First-principles data

We ran HSE06@PBE on an atomically thin sheet of ordered InTe<sub>0.5</sub>Se<sub>0.5</sub> [Cm, No. 8] (thickness of 2 layers) (remark: doubtful) and found that its valence band maximum below the vacuum level is 5.51 eV.

When the (100) surface of LaSi2NbO8 [I-4m2] (6.9 Å film) is calculated with WC, the valence band maximum below the vacuum level is 7.15 eV.

When the (11-20) surface of GeSiCSn [R3m] (3.8 Å film) is calculated with DFT-PBEsol, the valence band maximum below the vacuum level is 4.91 eV.

We ran WC on the (100) Br4 F2 Mg3 surface [I4/mmm, No. 139] (11.6 Å thick film) and found that its valence band maximum below the vacuum level is 7.12 eV.

We ran DFT-PBE on the (110) rutile TiO<sub>2</sub> surface (13.0 Å thick film) and found that its valence band maximum below the vacuum level is 7.38 eV. Measurements on it find an ionisation energy of 8 eV ((110) face).

We ran LAK on a (11-20) thin film of Bi1 Na1 S2 (t<sub>film</sub> ≈ 8 Å, surface ∥ parent {110}_cubic, outermost Bi → Y) and found that its valence band maximum below the vacuum level is 5.30 eV.

We ran TPSS on the (010) Al1 B1 N2 surface [Pmc2<sub>1</sub>, No. 26] (10.0 Å thick film) and found that its valence band maximum below the vacuum level is 5.20 eV.

We ran DFT-PBEsol on the (11-20) ordered HgS<sub>0.5</sub>Se<sub>0.5</sub> surface [P3m1, No. 156] (8.5 Å thick film) and found that its valence band maximum below the vacuum level is 5.60 eV.

We ran HSE06@PBE on an atomically thin sheet of Hf1 Pt1 S2 Se2 [Pm, No. 6] (thickness of 2 layers) (remark: doubtful) and found that its valence band maximum below the vacuum level is 6.25 eV.

We ran DFT-PBEsol on a (110) film of InP (about 8 Å thick, with N for the outermost P) and found that its valence band maximum below the vacuum level is 4.87 eV.

When an atomically thin sheet of Bi2 Sb4 Se4 Te5 is calculated with DFT-PBEsol (remark: doubtful), the valence band maximum below the vacuum level is 5.23 eV.

We ran LAK on the (100) ordered ZnS<sub>0.6</sub>Se<sub>0.2</sub>Te<sub>0.2</sub> surface [Imm2, No. 44] (7.9 Å thick film) and found that its valence band maximum below the vacuum level is 5.31 eV.

We ran DFT (r2SCAN) on an atomically thin sheet of Ga1 S1 and found that its valence band maximum below the vacuum level is 6.51 eV.

When the (100) ordered Zr<sub>0.5</sub>Ti<sub>0.5</sub>O<sub>2</sub> surface [I-4m2, No. 119] (5.8 Å thick film) is calculated with HSEsol, the valence band maximum below the vacuum level is 7.74 eV.

When a (100) thin film of Pa1 Sb2 (≈9 Å thick, Sb → As substitution at the outermost Sb sites) is calculated with DFT-PBEsol, the valence band maximum below the vacuum level is 4.37 eV.

When the (110) cubic ZnTe surface (13.1 Å thick film) is calculated with DFT-PBE, the valence band maximum below the vacuum level is 5.19 eV. In experiments on the (110) surface of ZnTe (F-43m), the ionisation energy is 5.76 eV ((110) face).